CaMgCuS3 in P-6, no. 174 was studied in DFT-PBE, where its cell volume per atom equals 21.0 Å³ per atom.
Within SCAN, quartz (silica) in P3221, no. 154 (+0.8% (0001) biaxial strain) (remark: doubtful: it includes the strain energy of another functional's geometry) is found to have a strain energy of -1.201 meV per atom.
Within DFT-r2SCAN, Sn3Ge4Te7 in C2/m, no. 12 (+3% (010) biaxial strain) is found to have a distance from Ge to its farthest first-shell neighbor of 3.483 Å and an out-of-plane strain normal to (010) of -1.331 %.
Cd2ZnTe3 in Cm, no. 8 (ordered, space group Cm) was studied in bond-order (force field), where its G_H equals 18.55 GPa, its E_Hill equals 48.38 GPa, its highest Gamma-point phonon wavenumber of the calculated cell equals 225.8 1/cm, its configurational energy (Imm2 ordering taken as zero) equals 3.963 meV per atom, its Poisson's ratio from the Hill-averaged bulk and shear moduli equals 0.304 and its longitudinal sound velocity v_l (polycrystalline) equals 3.347 km s⁻¹.
Within DFT-r2SCAN, Ca3TiCAs2 in P-6m2, no. 187 (pressurized to 2 GPa) (remark: not the ground state) is found to have a N(E) within ~0.2 eV of E_F of 0.495 states/eV per atom, a spin polarisation of the electronic states near the Fermi level of 10.82 % and a maximum local spin moment of 0.608 Bohr magnetons.
Within PET-OMAD-S (machine-learned potential), PtAgIr3 in R3m, no. 160 is found to have a wavenumber of the lowest-lying optical phonon at the Brillouin zone centre (negative if imaginary) of 52.05 1/cm.
In the lab, unstrained ZnSnO3 (R-3) shows a band gap of 3.7 eV (powder, optical absorption). Within DFT-PBEsol, zinc metastannate in R-3, no. 148 (in the ZnGeO3 lattice) is found to have a theoretical band gap of 1.95 eV.
Within DFT-PBE, V3Hf2Ta3C8 in Pm, no. 6 (+1% (100) biaxial strain) is found to have a N(E) within ~0.4 eV of E_F of 0.466 states/eV per atom, a strain energy of 3.992 meV per atom and an average in-plane stress (tensile positive) of 5.982 GPa.
AgNiAl2 in R3m, no. 160 was studied in EAM (force field) (remark: doubtful: it relaxed to a cell whose proportions differ from the given one's by over 8%; without LO-TO splitting), where its highest Γ-point phonon frequency equals 287 1/cm.
ordered AlAs0.5Sb0.5 in P3m1, no. 156 (ε_biax = -3% in the (0001) plane, all other strains zero) was studied in PW91, where its theoretical band gap equals 0.54 eV.
nickel antimonide in Fm-3m, no. 225 was studied in DFT-PBEsol, where its N(E) within ~0.2 eV of E_F equals 0.629 states/eV per atom, its average band velocity magnitude at E_F equals 8.927 10⁵ m/s and its energy relative to the P63/mmc phase equals 291.9 meV per atom.
Within r²SCAN+D3(BJ)-ATM, In2GeSiO7 in Cm, no. 8 is found to have an electron effective mass m* of 0.32 mₑ.
Within DFT-PBE, GeSiN2O in Cm, no. 8 is found to have an E_f of -1.07 eV atom⁻¹.
W5Ge3 in I4/mcm was studied in PET-OMAD-S (machine-learned potential), where its cell volume per atom equals 15.0 Å³ per atom.
Within MACE-MPA-0 (machine-learned potential), LaGd3O6 in Pm, no. 6 is found to have a cell volume per atom of 15.0 Å³ per atom.
Co2TiWO8 in Amm2 was studied in DFT-PBEsol (remark: not the ground state), where its magnetic moment equals 0.64 μB per atom.
Within DFT-PBE, silicon carbide in I-4m2, no. 119 (remark: doubtful) is found to have a N(E) within ~0.2 eV of E_F of 0.208 states/eV per atom.
Within PBE+U, Ag2FeNiO4 in C2/c is found to have an E_f of -0.89 eV atom⁻¹.
ReIrCu2N6 in R-3 (at 4 GPa) was studied in DFT (LDA), where its N(E) within ~0.2 eV of E_F equals 0.567 states/eV per atom.
Within DFT-r2SCAN, BiPb2TaO6 in Fm-3m is found to have a theoretical band gap of 0.97 eV.
MgCuO2 in P4mm was studied in SCAN (remark: doubtful: it includes the strain energy of another functional's geometry), where its E_f equals -1.59 eV atom⁻¹.
Within PBE0, AgCuCl2 in P3m1, no. 156 (+1.2% (0001) biaxial strain) is found to have a theoretical band gap of 2.78 eV.
A nanosheet of ordered GaSe0.75S0.25 was studied in DFT-r2SCAN (remark: doubtful), where its CBM depth below vacuum equals 3.69 eV.
Ga3Al3P4As2 in Pmm2 was studied in DFT-PBEsol, where its cell volume per atom equals 21.1 Å³ per atom.
Within DFT-PBE, ordered RbCsSe1.5S1.5 in Cm, no. 8 (remark: doubtful) is found to have a hole effective mass m_h* harmonically averaged over directions of 3.753 mₑ.
In experiments on unstrained GeO2 (rutile, P42/mnm), the band gap is 4.68 eV (10 K, optical absorption). germania in Cc, no. 9 (ε_biax = +1.5% in the (001) plane, all other strains zero) was studied in HSE06@PBE, where its theoretical direct band gap equals 5.132 eV.
Within rev-vdW-DF2, Ge2Bi2Te5 in R3m, no. 160 is found to have a cell volume per atom of 31.8 Å³ per atom.
SnWO5 in I4mm was studied in DFT-r2SCAN, where its theoretical direct band gap equals 2.910 eV.
ScIn2GaO6 in R3, no. 146 was studied in PBEsol0, where its theoretical band gap equals 4.62 eV.
Cd2Hg2SeTe3 in Cm was studied in Stillinger-Weber (force field), where its cell volume per atom equals 32.2 Å³ per atom.
In the lab, NbO2 (I41/a) at ambient pressure shows a volume of 11.72 Å³/atom (diffraction). rutile niobium dioxide (pressurized to 4 GPa) was studied in DFT-r2SCAN, where its cell volume per atom equals 11.6 Å³ per atom.
V6BiSb in P-6m2, no. 187 (+1% (11-20) biaxial strain) was studied in DFT-PBE, where its out-of-plane strain normal to (11-20) equals -0.823 %.